Computed values

| formula | symmetry | system | theory | result | measured |
|---|---|---|---|---|---|
| CaCdF4 | R-3m, no. 166 | +2.25% biaxial strain in the (10-10) plane, other dimensions held | LDA | energy relative to the unstrained cell 10.18 meV/atom; mean in-plane stress, positive in tension 5.561 GPa | - |
| RbAsF6 | R-3, no. 148 | - | GLLB-SC | calculated smallest direct gap 8.746 eV | - |
| ordered Ga0.5Al0.5N | R3m, no. 160 | +3% biaxial strain in the (0001) plane | r²SCAN | hole mass (harmonic mean over directions) 0.605 m_e; energy relative to the unstrained cell 28.08 meV/atom; mean in-plane stress, positive in tension 13.21 GPa | - |
| CsPbBr2Cl | P4/mmm, no. 123 | +1% biaxial strain in the (110) plane | LDA | lattice constant a 5.792 Å; lattice constant c 5.566 Å; density 4.762 g/cm³; mean distance to the nearest neighbour 3.075 Å; shortest distance from Cs to its first shell of neighbours 4.016 Å; longest distance from Cs to its first shell of neighbours 4.137 Å | - |
| tetragonal PbTiO3 | P4mm, no. 99 | - | PET-OMat-S (machine-learned potential) | volume 14 Å³ per atom | volume 12.62 Å³/atom (298 K, diffraction) |
| L11 NiCu | - | - | TPSS | mean Fermi velocity 3.688 10⁵ m/s | - |
| ordered Al0.5In1.5O3 | R3, no. 146 | - | MACE-MPA-0 (machine-learned potential) | shear modulus (Hill average) 75.53 GPa; Young's modulus (Hill average) 196.6 GPa; elastic constant C11 295.6 GPa; elastic constant C12 138.7 GPa; elastic constant C13 100.5 GPa; elastic constant C33 234.3 GPa | - |
| ordered TiS1.5Se0.5 | Cm, no. 8 | - | PBE+D3(BJ) | density 3.989 g/cm³; mean distance to the nearest neighbour 2.433 Å; lattice constant a 11.84 Å; lattice constant b 3.338 Å; lattice constant c 5.784 Å; β of the conventional cell 99.29 ° | - |